- Mn4Ni4BiSb3 (P-43m): DFT (PBEsol) (remark: without LO-TO splitting) top optical phonon 244 cm-1
- B4PAsSb2 (No. 25): hybrid DFT (HSE06) lattice constant a 3.487 Å, lattice constant b 3.489 Å, lattice constant c 9.921 Å, density 5.403 g/cm³, mean distance to the nearest neighbour 2.116 Å, shortest distance from P to its first shell of neighbours 2.040 Å
- VFe2 (I4/mmm): DFT (r2SCAN) (remark: doubtful) lowest optical phonon at the zone centre (negative if imaginary) 232.9 cm⁻¹
- PbSeS (No. 31): DFT (r2SCAN) (remark: doubtful: the cell and its end members may not have kept one structure) energy of mixing from PbSe2 and PbS2 in the Pnnm structure 9.325 meV/atom
- Ga2AlAsSb2 (I-4m2), -2% uniaxial strain along [110]: DFT (PBEsol) lattice constant a 5.279 Å, lattice constant c 9.095 Å, density 6.356 g/cm³, mean distance to the nearest neighbour 2.718 Å, shortest distance from Ga to its first shell of neighbours 2.704 Å, longest distance from Ga to its first shell of neighbours 2.863 Å
- GaZn2Rh4Hf (No. 123): PET-MAD-S 1.6 (machine-learned potential) shear modulus (Hill average) 80.16 GPa, Young's modulus (Hill average) 209.2 GPa, elastic constant C11 283.1 GPa, elastic constant C12 98.68 GPa, elastic constant C13 146.9 GPa, elastic constant C33 261.7 GPa
- KPtO6I (P312), +1.5% biaxial strain in the (11-20) plane: DFT (PBEsol) lowest optical phonon at the zone centre (negative if imaginary) 92.26 cm⁻¹, mean electronic relative permittivity 4.237, long-wavelength refractive index (mean over directions) 2.058
- AlGa2In3P6 (No. 21): DFT (r2SCAN) density 4.206 g/cm³, mean distance to the nearest neighbour 2.426 Å, lattice constant a 5.666 Å, lattice constant b 17.00 Å, lattice constant c 5.712 Å, mean distance from the P site to its 4 nearest neighbours 2.462 Å
- Al3InN3As (No. 160), +1.5% biaxial strain in the (0001) plane: DFT (PBEsol) density of states within about 0.2 eV of the Fermi level 0.147 states/eV per atom, mean in-plane stress, positive in tension 2.556 GPa
- Mo2ZrTe6 (No. 162): r2SCAN+rVV10 (remark: without LO-TO splitting) top optical phonon 262 cm-1
- TiTaN2 (No. 36): hybrid DFT (HSE06) volume 10.1 Å³/atom
- CsSbTeO6 (No. 149): DFT (PBEsol) energy of formation -1.43 eV/atom
- Al3AgFeMn (No. 139): hybrid DFT (HSE06) density of states within about 0.4 eV of the Fermi level 0.246 states/eV per atom, spin polarisation near the Fermi level -29.17 %, largest spin moment on one atom 3.711 μB
- CuAgGa2Br8 (C2), at 3 GPa: MS-PBEl calculated band gap 2.14 eV
- SnGe6Si (No. 156), at 1 GPa: GFN1-xTB (tight binding) lowest optical phonon at the zone centre (negative if imaginary) 29.86 cm⁻¹
- In2RuZr6 (No. 189): WC density of states within about 0.2 eV of the Fermi level 1.217 states/eV per atom
- Rb2SeCl6 (Fm-3m): DFT (PBEsol) volume 27.5 Å³/atom; vs lab value: volume = 27.59 Å³/atom (diffraction)
- Ga3Al3Ni4V2 (No. 139): DFT (PBEsol) longitudinal speed of sound in a polycrystal 6.181 km/s, transverse speed of sound in a polycrystal 3.234 km/s, elastic Debye temperature 465.2 K
- Sn2BaS3 (No. 15): hybrid DFT (HSE06) calculated smallest direct gap 2.219 eV
- CsBrF2 (No. 58): PET-MAD-S 1.6 (machine-learned potential) bulk modulus 11 GPa
- Sn2Au (No. 166), +0.75% shear strain between [11-20] and [0001]: optB88-vdW density of states within about 0.2 eV of the Fermi level 0.536 states/eV per atom, mean Fermi velocity 9.035 10⁵ m/s, energy relative to the unstrained cell -0.013 meV/atom, shear stress 0.026 GPa
- RhCaSi3 (No. 107): PET-OMAD-S (machine-learned potential) energy of formation -0.69 eV/atom
- Zn3YCa2 (No. 123): DFT (PBEsol) elastic constant C33 67.00 GPa, elastic constant C44 37.56 GPa, Drude plasma energy (mean over directions) 4.478 eV, Drude plasma energy (in the basal plane) 4.663 eV, resistivity times mean free path, ρλ (mean over directions) 12.80 10⁻¹⁶ Ω m², resistivity times mean free path, ρλ (in the basal plane) 11.96 10⁻¹⁶ Ω m²
- InGa3P3As (R3m), -1.5% biaxial strain in the (0001) plane: rVV10 volume 22.7 Å³/atom
- ZnAt2 (No. 164): PET-MAD-S 1.6+D3(BJ) (machine-learned potential) shear modulus (Hill average) 11.06 GPa, Young's modulus (Hill average) 28.82 GPa, elastic constant C11 50.32 GPa, elastic constant C12 24.77 GPa, elastic constant C13 11.03 GPa, elastic constant C33 33.91 GPa
- Mn2Al3 (I4/mmm): DFT (PBEsol) lattice constant a 2.978 Å, lattice constant c 14.36 Å, density 4.979 g/cm³, mean distance to the nearest neighbour 2.489 Å, mean distance from Mn to its 8 nearest neighbours 2.510 Å
- PdAgH3 (No. 194): DFT (PBEsol) volume 9.4 Å³/atom
- Lu2B2O4SeS (No. 8): r2SCAN+D3(BJ) calculated smallest direct gap 3.619 eV
- Co2MnGe (No. 225), -1.5% biaxial strain in the (001) plane: DFT (PBEsol) net moment 1.25 μB/atom; vs lab value: unstrained Co2MnGe (Fm-3m): saturation moment per atom = 1.267 μB (5 K, SQUID magnetometry)
- Mo5Sn (Cmmm): hybrid DFT (HSE06) density of states within about 0.2 eV of the Fermi level 0.766 states/eV per atom
- Pt3IrSi8 (No. 221): DFT (LDA) bulk modulus 185 GPa
- ZnPtNiMg (No. 216), on the lattice of MgIrPtZn: DFT (PBEsol) (remark: doubtful) mean Fermi velocity 5.321 10⁵ m/s